At the r2SCAN level, In5AsP2SO2 in Pmm2 (remark: doubtful: the cell and its end members may not have kept one structure) shows an enthalpy of mixing ΔH_mix from the Pmm2 end members In5As3SO2 and In5P3SO2 of 1.428 meV atom⁻¹.

At the r2SCAN level, LaY3 in P-6m2 shows a V/N of 34.7 Å^3/atom.

According to rMS-RPBEl, GaAl3PAs3 in Cm has a computed Eg^dir of 1.793 eV.

At the N12-SX level, MoN2F4 in P-1 (at 1 gigapascals) shows a computed bandgap energy of 2.07 eV.

According to PET-OMat-S (machine-learned potential), Mn3Si4 in I4/mmm has an enthalpy of formation of -0.41 eV/atom.

At the r2SCAN level, ZnAl in R-3m shows an a of 2.785 Å, a unit cell dimension c of 27.23 Å, a theoretical density of 5.033 g/cm³ and an average nearest-neighbour interatomic distance of 2.752 Å.

At the PET-OMat-S (machine-learned potential) level, CoNi2Cu in R-3m (remark: without LO-TO splitting) shows a highest phonon wavenumber at q = 0 (without LO–TO splitting) of 289 cm-1.

At the PET-OMat-S (machine-learned potential) level, TaCu2Ga3 in P4/mmm (remark: without LO-TO splitting) shows a highest phonon wavenumber at q = 0 (without LO–TO splitting) of 199 cm-1.

At the PBEsol+D3(BJ) level, BaSnSb2O8 in P-3m1 shows a lowest optical phonon frequency at Γ (imaginary shown as negative) of -114.1 cm-1, a mean clamped-ion dielectric constant of 3.770, a mean long-wavelength refractive index of 1.942 and a ne − no of -0.072.

According to SG4, CaPt2GaGe in I4mm has a V/N of 18.1 Å^3/atom.

According to r2SCAN+D3(BJ), IrSF in P3m1 (at 6 GPa) has a V/N of 14.0 Å^3/atom.

At the PBEsol level, IrPt4 in I4/m shows a near-Fermi-level density of states (DOS, window half-width ≈ 0.2 eV) of 1.529 states/eV per atom.

According to LDA, TaAu in P4/nmm ((4,4) superlattice) has a V/N of 16.8 Å^3/atom.

According to HSE06, BaLiCu2 in R3m has a computed bandgap energy of 0.00 eV.

At the SevenNet-0 (machine-learned potential) level, K2HgSe in Fm-3m shows a V/N of 32.7 Å^3/atom.

According to BEEF-vdW, Mg3PtPd2 in P4/mmm has a V/N of 16.4 Å^3/atom.

According to LDA (VWN), CaF2-type cobalt disilicide (-1% (111) biaxial strain) has a near-Fermi-level density of states (DOS, window half-width ≈ 0.2 eV) of 0.341 states/eV per atom and a mean Fermi speed of 7.483 10⁵ m/s.

According to vdW-DF-C09, In7Sb2 in P-31m has a computed bandgap energy of 0.00 eV.

At the HSE06 level, Sc2AlIn3Se6 in Cm (remark: doubtful: the cells may differ in a second way, such as a distortion that only some of them made, so their differences needn't come from the stated change) shows a computed bandgap energy of 1.34 eV.

According to HSE06, InAl3As4 in I-42m has a theoretical density of 4.257 g/cm³, an average nearest-neighbour interatomic distance of 2.480 Å, an a of 5.784 Å and a mean interatomic distance between aluminum and its 4 nearest neighbouring atoms of 2.466 Å.

At the LDA level, Ba2Sb in Fm-3m (remark: without LO-TO splitting) shows a highest phonon wavenumber at q = 0 (without LO–TO splitting) of 112 cm-1.

According to M06, Sb2Se2Te in R-3m (shear strain of +3% between the [11-20] and [0001] directions) (remark: doubtful: the step to a band edge, which was taken from another method's bands, may not hold here) has a computed bandgap energy of 1.48 eV.

At the HSE06 level, Rb3K2AgBiSb in R3m shows an enthalpy of formation of -0.43 eV/atom.

According to PET-OMAD-S+D3(BJ) (machine-learned potential), Ca5Se4Te in I4/m (-1% biaxial strain in the (001) plane) has a V/N of 24.8 Å^3/atom.

At the r2SCAN level, SrPb3S4 in R-3m (uniaxial strain ∥ [1-100]: -1%) shows a computed Eg^dir of 1.251 eV.

At the r2SCAN+D3(BJ) level, ZnHfN2 in I-42d shows a V/N of 13.3 Å^3/atom.

At the r2SCAN+D3(BJ)-ATM level, TiCu2Al in P6_3/mmc shows a V/N of 13.7 Å^3/atom. Experiment gives TiCu2Al (Fm-3m) a volume of 13.66 Å³/atom (diffraction).

According to PBEsol, ZnMoN2 in P6_3mc (+3% (10-10) biaxial strain) (remark: without LO-TO splitting) has a highest phonon wavenumber at q = 0 (without LO–TO splitting) of 770 cm-1.

According to r2SCAN, B3 beryllium sulphide ((110) plane strained biaxially by +2%, remaining dimensions unchanged) (remark: without LO-TO splitting) has a highest phonon wavenumber at q = 0 (without LO–TO splitting) of 542 cm-1.

At the HISS level, In2Al5As4Bi3 in R3m (-1.6% uniaxial strain along [1-100]) shows a computed bandgap energy of 0.00 eV.

According to WC, MgTiCu2 in P4/mmm has a near-Fermi-level density of states (DOS, window half-width ≈ 0.2 eV) of 0.669 states/eV per atom, a mean Fermi speed of 3.755 10⁵ m/s, a spin polarization near the Fermi level of 20.42 % and a largest atomic spin magnetic moment of 0.269 Bohr magnetons.

At the r2SCAN level, YLuO3 in Pnma (+4.5% (001) biaxial strain) (remark: without LO-TO splitting) shows a highest phonon wavenumber at q = 0 (without LO–TO splitting) of 622 cm-1.